N substituting for S (NS) (6-fold site) in orthorhombic CsFeS2 in Imm2, #44 (1 out of 16) was studied in B3LYP (remark: doubtful), where its calculated maximum bandgap in the neighbourhood of the Fermi energy equals 1.361 eV.

Ba2ZrSnO6 in P4/mmm was studied in PBE+rVV10L, where its calculated maximum bandgap in the neighbourhood of the Fermi energy equals 2.402 eV and its calculated E_gap (HOMO-LUMO) equals 2.402 eV. In the lab, BaZr0.5Sn0.5O3 (alloy, Pm-3m) shows a band gap of 4.2 eV (UV-vis diffuse reflectance at room temperature).

Na substituting for K (10-fold site) in K4HgP2 in R-3m (1 in 16) was studied in HSE06@PBE, where its calculated maximum bandgap in the neighbourhood of the Fermi energy equals 1.590 eV and its calculated E_gap (HOMO-LUMO) equals 1.590 eV.

Within DFT (PBEsol), rhombohedral Al4P3As in R3m, #160 is found to have a calculated maximum bandgap in the neighbourhood of the Fermi energy of 1.195 eV and a calculated E_gap (HOMO-LUMO) of 1.195 eV.

Within optB86b-vdW, trigonal ZrSnS3Se in P3m1, #156 is found to have a calculated maximum bandgap in the neighbourhood of the Fermi energy of 0.661 eV and a calculated E_gap (HOMO-LUMO) of 0.661 eV.

Within HSEsol, titanium(IV) oxide-II is found to have a calculated maximum bandgap in the neighbourhood of the Fermi energy of 4.150 eV and a calculated E_gap (HOMO-LUMO) of 4.150 eV. In the lab, TiO2 (Pbcn) shows a band gap of 3.18 eV (powder, nanostructure, valence-loss EELS and UV-VIS diffuse reflectance).

Within hybrid DFT (HSE06), Si substituting for P (SiP) in Na3As-type trisodium phosphide (1 out of 6) is found to have a calculated maximum bandgap in the neighbourhood of the Fermi energy of 0.369 eV, a calculated E_gap (HOMO-LUMO) of 0.000 eV, a total spin moment m_s of the cell of 1 μ_B and a highest spin magnetic moment among all atomic sites of 0.192 μ_B.

Within HSE06@PBE, trigonal Cd2HgS3 in P3m1, #156 is found to have a calculated maximum bandgap in the neighbourhood of the Fermi energy of 1.173 eV and a calculated E_gap (HOMO-LUMO) of 1.173 eV.

A neutral O vacancy (next to 1 O, 2 Si and 1 Sn) in SnSi3O8 in Cmmm (24-atom cell) was studied in DFT (PBEsol), where its calculated maximum bandgap in the neighbourhood of the Fermi energy equals 2.866 eV and its calculated E_gap (HOMO-LUMO) equals 2.866 eV.

Within hybrid DFT (HSE06), trigonal In2AlAs3 in P3m1, #156 is found to have a calculated maximum bandgap in the neighbourhood of the Fermi energy of 1.009 eV and a calculated E_gap (HOMO-LUMO) of 1.009 eV.

Within DFT-LDA, monoclinic LuScSi2O7 in C2, #5 is found to have a calculated maximum bandgap in the neighbourhood of the Fermi energy of 4.626 eV and a calculated E_gap (HOMO-LUMO) of 4.626 eV.

Re substituting for Mo (ReMo) in 2H-molybdenum(IV) selenide (1 out of 8) was studied in rev-vdW-DF2, where its calculated maximum bandgap in the neighbourhood of the Fermi energy equals 0.686 eV and its calculated E_gap (HOMO-LUMO) equals 0.000 eV. Experimentally, undoped MoSe2 (layer-type, P63/mmc) has a band gap of 1.1 eV.

cadmium gallium oxide spinel was studied in hybrid DFT (HSE06), where its calculated maximum bandgap in the neighbourhood of the Fermi energy equals 3.167 eV and its calculated E_gap (HOMO-LUMO) equals 3.167 eV. When CdGa2O4 (Fd-3m) is measured, the band gap is 3.5 eV (powder, diffuse reflectance).

In2Al2P3Bi in Pm was studied in hybrid DFT (HSE06), where its calculated maximum bandgap in the neighbourhood of the Fermi energy equals 0.818 eV and its calculated E_gap (HOMO-LUMO) equals 0.818 eV.

Within DFT (PBEsol), Ga substituting for Sn (GaSn) (site 1 of 3) in orthorhombic Sn3GeO8 in Pmmm, #47 (1 out of 6) is found to have a calculated maximum bandgap in the neighbourhood of the Fermi energy of 1.009 eV and a calculated E_gap (HOMO-LUMO) of 0.000 eV.

A neutral Ge vacancy (VGe) in tetragonal germanium(IV) oxide (calculated in a cell of 24 atoms) was studied in DFT (PBEsol) (remark: doubtful: the moment doesn't fit the electron count, so bands are partly filled on this k-mesh), where its calculated maximum bandgap in the neighbourhood of the Fermi energy equals 1.647 eV and its calculated E_gap (HOMO-LUMO) equals 0.000 eV. Experimentally, undoped GeO2 (rutile, P42/mnm) has a band gap of 4.6 eV (single crystal, spectroscopic ellipsometry).